First-principles data

We ran HSEsol on the Ag-Al compound AgAl<sub>4</sub> (space group R-3m) and found that its theoretical band-gap energy is 0.00 eV. We ran DFT-HSE06 on TaGeP (space group P4/nmm) and found that its theoretical band-gap energy is 0.00 eV. When Mo4WRu3 (space group P4/mmm) is calculated with DFT-r2SCAN, the theoretical band-gap energy is 0.00 eV. We ran DFT-HSE06 on the zinc tantalum nitride Zn<sub>2</sub>TaN<sub>3</sub> (space group Cmc2<sub>1</sub>) and found that its theoretical band-gap energy is 3.61 eV. As measured, Zn2TaN3 (alloy, P63mc) has a band gap of 2.4 eV (film, UV-Vis absorption). We ran DFT (LDA) on MgZn<sub>4</sub>Se<sub>4</sub>Te (space group Imm2) (on the lattice of CdZn4Se4Te) and found that its theoretical band-gap energy is 0.81 eV. When cadmium monoxide (space group I4/m) is calculated with DD-r2SCANH, the theoretical band-gap energy is 2.16 eV. Experimentally, CdO (Fm-3m) has an optical gap of 2.5 eV. We ran DFT-PBEsol on Mg2STe (space group R3m) (+3% biaxial strain in the (0001) plane) and found that its theoretical band-gap energy is 1.51 eV. When Y<sub>2</sub>SeOF<sub>2</sub> (space group P4mm) is calculated with DFT (LDA), the theoretical band-gap energy is 1.20 eV. We ran DFT-HSE06 on the Ag-Sn compound AgSn (space group P2/m) and found that its theoretical band-gap energy is 0.00 eV. When Sr<sub>2</sub>ScSbO<sub>6</sub> (space group C2/m) is calculated with GW (G0W0@HSE06), the theoretical band-gap energy is 6.78 eV. We ran TPSSh on the thallium sodium silver selenide TlNaAg<sub>2</sub>Se<sub>2</sub> (space group P-3m1) and found that its theoretical band-gap energy is 0.49 eV. When stannite Cu<sub>2</sub>CdSiTe<sub>4</sub> is calculated with DD-r2SCANH, the theoretical band-gap energy is 1.28 eV. We ran HISS on the Mn-Al compound MnAl<sub>3</sub> (space group Pm-3m) (at 12 GPa) and found that its theoretical band-gap energy is 0.00 eV. Measurements on MnAl3 (phase not stated) at ambient pressure find a band gap of 0 eV (metallic, no gap). We ran DFT-HSE06 on chalcopyrite copper gallium ditelluride (+3% uniaxial strain along [100]) and found that its theoretical band-gap energy is 1.26 eV. In the lab, CuGaTe2 (I-42d) shows a band gap of 1.24 eV (300 K, p-type). When NbSnSSe<sub>3</sub> (space group P3m1) is calculated with HSE06+D3(BJ), the theoretical band-gap energy is 0.00 eV. We ran DFT-PBEsol on LaHf3 (space group Cmmm) and found that its theoretical band-gap energy is 0.00 eV. We ran evGW0@PBEsol on monoclinic hafnium(IV) oxide (+2% uniaxial strain along [001]) and found that its theoretical band-gap energy is 6.04 eV. In experiments on unstrained HfO2 (monoclinic, P21/c), the band gap is 5.7 eV. We ran HISS on Sn<sub>2</sub>PbGeSe<sub>2</sub>Te<sub>2</sub> (space group Pm) (-1.6% biaxial strain in the (001) plane) and found that its theoretical band-gap energy is 0.26 eV. When LaCeIr2Ga6 (space group Amm2) (-1% biaxial strain in the (001) plane) is calculated with SOGGA, the theoretical band-gap energy is 0.00 eV. We ran DFT-HSE06 on Ti<sub>4</sub>Pt<sub>4</sub>SiGe<sub>3</sub> (space group P-43m) and found that its theoretical band-gap energy is 1.67 eV. We ran DFT-HSE06 on BaSbO<sub>2</sub>Cl (space group Cmcm) and found that its theoretical band-gap energy is 3.98 eV. When the Pd-Au-Sn compound Pd<sub>3</sub>AuSn<sub>2</sub> (space group P-3m1) is calculated with DFT-HSE06, the theoretical band-gap energy is 0.00 eV. When chalcopyrite-type zinc germanium diphosphide (+0.5% biaxial strain in the (110) plane) is calculated with DFT (LDA), the theoretical band-gap energy is 1.07 eV. Experimentally, unstrained ZnGeP2 (I-42d) has a band gap of 2.0 eV (single crystal, absorption edge and electroreflectance). We ran HSE06+D3(BJ) on MoSbBi (space group I4/mmm) (+0.5% biaxial strain in the (001) plane) and found that its theoretical band-gap energy is 0.00 eV. We ran DFT-HSE06 on the Zr-Mn-Au compound ZrMnAu<sub>4</sub> (space group C2/m) and found that its theoretical band-gap energy is 0.00 eV. We ran DFT-r2SCAN on the titanium zirconium carbide Ti<sub>4</sub>ZrC<sub>4</sub> (space group I4/m) and found that its theoretical band-gap energy is 0.00 eV. We ran DFT-HSE06 on Li2CaOTe (space group P4/mmm) and found that its theoretical band-gap energy is 2.91 eV. We ran DFT-HSE06 on Al<sub>2</sub>AsBi (space group R3m) (on the lattice of Al2AsSb) and found that its theoretical band-gap energy is 0.61 eV. We ran DD-r2SCANH on 4H-zinc monosulfide (+1% uniaxial strain along [0001]) (remark: doubtful: the result may owe much to the strain of another method's geometry) and found that its theoretical band-gap energy is 3.68 eV. In experiments on unstrained ZnS (4H, P63mc), the band gap is 3.85 eV. We ran DFT-HSE06 on Na₂CaHfTe₄ (space group P2/m) and found that its theoretical band-gap energy is 0.90 eV. We ran SOGGA11 on In<sub>3</sub>GaSbAs<sub>3</sub> (space group Amm2) and found that its theoretical band-gap energy is 0.00 eV. When InAlPSb (space group Pm) is calculated with DFT-HSE06, the theoretical band-gap energy is 0.83 eV.